Within HISS, Pt4Au in I4/m, #87 is found to have a calculated bandgap of 0.00 eV.
Within HSE12s, a Ta3NbV(100) slab in C2/m, #12 (13.2 Å thin film) is found to have a calculated bandgap of 0.00 eV.
The (001) surface of RuAsSe in P21 (8.5 Å film) was studied in mTASK, where its calculated bandgap equals 0.00 eV.
Within HSE06, the (110) surface of Li2BrI in I-42d (6.4 Å film) is found to have a calculated bandgap of 5.56 eV.
Sc2SbTe in P63/mmc was studied in HSE06, where its calculated bandgap equals 0.00 eV.
Nb2V2C3 in C2/m was studied in HSE06, where its calculated bandgap equals 0.00 eV.
YBiO3 in R-3 was studied in r²SCAN, where its calculated bandgap equals 3.05 eV. Experimentally, YBiO3 (defective fluorite-type cubic, Fm-3m) has a smallest direct gap of 3.6 eV (film, spectroscopic ellipsometry and optical transmission).
The (001) surface of NbRh in P21/m (9.7 Å film) was studied in HSE06, where its calculated bandgap equals 0.00 eV. As measured, bulk NbRh (phase not stated) has a band gap of 0 eV (a metal, no gap).
Within HSEsol, a slab cut parallel to the (101) plane of ZrRh5Al4 (≈9-Å-thick layer with the outermost Al substituted by Ga, indices in the ordered crystal's lattice basis) is found to have a calculated bandgap of 0.00 eV.
P in P-3m1, #164 was studied in TASK, where its calculated bandgap equals 0.00 eV. In the lab, P (black phosphorus, Cmce) shows a band gap of 0.36 eV (powder, microwave conductivity).
Within B1WC, Al2SeSTe in Cc, #9 is found to have a calculated bandgap of 3.50 eV.
A slab cut parallel to the (001) plane of La4GeSb (≈9-Å-thick layer with the outermost Sb substituted by As, indices in the ordered crystal's lattice basis) was studied in HSE06, where its calculated bandgap equals 0.00 eV.